Calculated properties

## InGaAlP<sub>3</sub> (No. 156)
DFT (PBE) results
cell volume per atom: 22.6 Å³/atom

## TiMo (No. 65)
DFT (PBE) results
cell volume per atom: 15.9 Å³/atom

## Ge4SSe2Te (Pm), -0.75% uniaxial strain along [100]
rev-vdW-DF2 results
cell volume per atom: 24.2 Å³/atom

## CuAsF<sub>4</sub> (No. 65), at 12 GPa
DFT (PBEsol) results
cell volume per atom: 11.8 Å³/atom

## La<sub>3</sub>CoTiO<sub>8</sub> (No. 63)
PBE+U results
cell volume per atom: 14.7 Å³/atom

## CaY (No. 221), -1% uniaxial strain along [110]
vdW-DF-cx results
cell volume per atom: 34.0 Å³/atom

## AsCu<sub>3</sub> (No. 221)
r²SCAN+SOC results
cell volume per atom: 12.7 Å³/atom
experiment: AsCu3 (P-3c1): volume 13.48 Å³/atom (diffraction)

## NbTi<sub>5</sub>C<sub>2</sub>N<sub>2</sub> (No. 5)
DFT (PBEsol) results
cell volume per atom: 11.5 Å³/atom

## In8SeSTe6 (Cmm2)
PET-MAD-S 1.6 (machine-learned potential) results
cell volume per atom: 31.8 Å³/atom

## ordered In<sub>0.5</sub>Ga<sub>0.5</sub>Te (No. 23)
DFT (PBE) results
cell volume per atom: 30.9 Å³/atom

## Nd<sub>2</sub>CoO<sub>4</sub> (No. 139)
DFT (PBE) results
cell volume per atom: 12.7 Å³/atom

## Mg6S5Se (P3m1)
DFT-LDA results
cell volume per atom: 23.0 Å³/atom

## InGa<sub>3</sub>N<sub>3</sub>Sb (No. 156)
rVV10 results
cell volume per atom: 16.7 Å³/atom

## Rb4GaVF12 (P-3m1)
DFT (PBEsol) results
cell volume per atom: 17.1 Å³/atom

## tantalum(V) oxide (No. 139), at 2.5 GPa
DFT-LDA results
cell volume per atom: 18.0 Å³/atom
experiment: Ta2O5 (Pmmm) at ambient pressure: volume 12.73 Å³/atom (diffraction)

## Sr<sub>3</sub>HfTi<sub>2</sub>O<sub>9</sub> (No. 123), +0.8% biaxial strain in the (110) plane
MACE-MPA-0+D3(BJ) (machine-learned potential) results
cell volume per atom: 12.9 Å³/atom

## Mg<sub>3</sub>AsBi (No. 67)
DFT (PBE) results
cell volume per atom: 27.3 Å³/atom

## CdHgSe2 (P-4m2), -1% biaxial strain in the (001) plane
Stillinger-Weber (force field) results
cell volume per atom: 27.6 Å³/atom

## beta-scandium
AM05 results
cell volume per atom: 24.0 Å³/atom
experiment: Sc (P63/mmc): volume 24.97 Å³/atom (diffraction)

## ZrSi<sub>5</sub>C<sub>2</sub>Ge<sub>4</sub> (No. 8)
DFT (PBE) results
cell volume per atom: 18.6 Å³/atom

## double perovskite MgLa<sub>2</sub>ZrO<sub>6</sub>, +0.75% uniaxial strain along [100]
DFT (PBEsol) results
cell volume per atom: 13.1 Å³/atom

## Cd4HgS5 (Imm2)
PET-MAD-S 1.6+D3(BJ) (machine-learned potential) results
cell volume per atom: 25.1 Å³/atom

## LiHP<sub>2</sub>O<sub>6</sub> (No. 155)
MACE-MPA-0 (machine-learned potential) results
cell volume per atom: 7.0 Å³/atom

## copper gallium selenide (No. 31)
PET-MAD-S 1.6 (machine-learned potential) results
cell volume per atom: 22.1 Å³/atom
experiment: CuGaSe2 (I-42d): volume 21.76 Å³/atom (293 K, diffraction)